First-principles data

1. MgSiN2 (I-42d), on the lattice of CdSiN2: DFT-PBEsol calculated minimum direct band gap 3.565 eV; vs observed: MgSiN2 (Pna21): smallest direct gap = 6.35 eV (film, optical transmittance)
2. B2 RhAl, +2% biaxial (111) strain at constant perpendicular cell length: DFT-r2SCAN density of states within about 0.2 eV of the Fermi energy 0.293 states/eV per atom, avg. Fermi velocity vF 5.459 10⁵ m/s, E_strain 15.77 meV per atom, average in-plane stress (tensile positive) 9.076 GPa
3. CdCoOS (#129): MACE-MPA-0 (machine-learned potential) (remark: doubtful: it relaxed to a cell whose proportions differ from the given one's by over 8%) lowest zone-center optical phonon frequency (negative if imaginary) -70.07 cm-1
4. Ti4N (#221), lattice parameters set to Zr4N values: DFT-r2SCAN net magnetization 0.23 μ_B/atom
5. CaLa2Te3 (P-3m1): DFT-PBEsol room-temperature resistivity 40.5 uOhm cm
6. beta-CuAlO2: DFT-r2SCAN Voigt–Reuss–Hill shear modulus 44.27 GPa, Young's modulus (Voigt–Reuss–Hill average) 118.2 GPa, Poisson's ratio (Voigt–Reuss–Hill average) 0.335, polycrystalline longitudinal sound velocity 6.202 km s⁻¹, aggregate shear-wave velocity VS 3.091 km s⁻¹
7. CoPtSi4 (#123): SCAN (remark: doubtful) density of states within about 0.4 eV of the Fermi energy 0.245 states/eV per atom
8. ordered MgSe0.5Te0.5 (#123): N12 (remark: without LO-TO splitting) highest Γ-point phonon frequency 249 cm-1
9. InPS4 (#82), +1% [001] uniaxial strain: DFT-r2SCAN E_strain 0.117 meV per atom, axial stress under uniaxial loading (tensile positive) 0.148 GPa
10. MgIn2SnAs4 (#121), under an applied pressure of 2 GPa: DFT-HSE06 lattice parameter a 6.034 Å, c lattice constant 11.93 Å, density ρ 5.140 g/cc, mean nearest-neighbour (NN) spacing 2.594 Å, shortest Sn–X distance (X in the first shell) 2.592 Å, maximum distance from Sn to its first-shell neighbors 2.592 Å
11. CaMgGa2 (#225): DFT-PBEsol heat of formation -0.34 eV atom⁻¹
12. MgGeSe2 (#164): vdW-DF3-opt2 calculated band gap 0.88 eV
13. Ti2NiAu (P4mm), -1.2% biaxial strain in the (100) plane: MACE-MPA-0 (machine-learned potential) E_strain 2.254 meV per atom, average in-plane stress (tensile positive) -1.966 GPa
14. Hg5ZnS5Te (Cm): DFT-r2SCAN (remark: without LO-TO splitting) highest Γ-point phonon frequency 372 cm-1
15. ordered Zn0.4Cd0.6S0.6Te0.4 (#160): DFT-PBEsol calculated band gap 0.00 eV
16. CsBr2 (#12): DFT-PBEsol lowest zone-center optical phonon frequency (negative if imaginary) 14.72 cm-1
17. LiBF4 (#63): r2SCAN+D3(BJ)-ATM calculated minimum direct band gap 9.934 eV
18. CdSiAs2 (#115): DFT (LDA) heat of formation -0.01 eV atom⁻¹; vs observed: CdSiAs2 (I-42d): formation enthalpy = -0.193 eV/atom
19. Sc6AsPS4 (#12): DFT-HSE06 calculated band gap 0.00 eV
20. BaInCu2 (#160): DFT-PBEsol lowest zone-center optical phonon frequency (negative if imaginary) 57.53 cm-1, basal-plane resistivity due to electron-phonon scattering at 300 K 18.99 uOhm cm, phonon-limited electrical resistivity ρc at 300 K 75.67 uOhm cm, λ 0.488, mean free path of electrons at 300 K 7.900 nm
21. CdAsSe3 (#148): mBEEF calculated band gap 1.53 eV
22. ordered KLi2P0.5Sb0.5 (#25): DFT-PBEsol aggregate shear-wave velocity VS 2.380 km s⁻¹, θD from the mean sound velocity 272.3 K
23. Sc4S3O3 (#5): DFT-HSE06 atomic volume 17.1 Å3/atom
24. Y2Ni2Ga (#71): DFT-HSE06 (remark: without LO-TO splitting) highest Γ-point phonon frequency 200 cm-1
25. Sr3Se2Te (P-3m1): PET-OMAD-S (machine-learned potential) heat of formation -1.96 eV atom⁻¹
26. rock salt NbC (#225), strained +5.4% in shear between [110] and [001]: PET-OMat-S (machine-learned potential) E_strain 12.38 meV per atom, τ_shear 6.868 GPa
27. Hg2GeTe4 (#82): HSEsol calculated band gap 0.79 eV; vs observed: band gap = 0.4 eV (polycrystal, Goldsmid-Sharp estimate from the measured Seebeck maximum)
28. Fe2AlSi (P4/mmm), -3.6% biaxial strain in the (100) plane: DFT-r2SCAN atomic volume 10.3 Å3/atom
29. Ba4O3F2 (#12): DFT-PBEsol Voigt–Reuss–Hill shear modulus 19.67 GPa, Young's modulus (Voigt–Reuss–Hill average) 52.53 GPa, Poisson's ratio (Voigt–Reuss–Hill average) 0.335, polycrystalline longitudinal sound velocity 3.928 km s⁻¹, aggregate shear-wave velocity VS 1.955 km s⁻¹
30. Fe4Al3 (#139), +3% [001] uniaxial strain: MEAM (force field) lowest zone-center optical phonon frequency (negative if imaginary) 98.51 cm-1
31. MgCd4Te5 (R3m), +2.25% uniaxial strain along [1-100]: r2SCAN+rVV10 E_strain 2.097 meV per atom, axial stress under uniaxial loading (tensile positive) 0.886 GPa
32. HfPdGe (#187): SCAN density of states within about 0.2 eV of the Fermi energy 0.334 states/eV per atom, avg. Fermi velocity vF 6.128 10⁵ m/s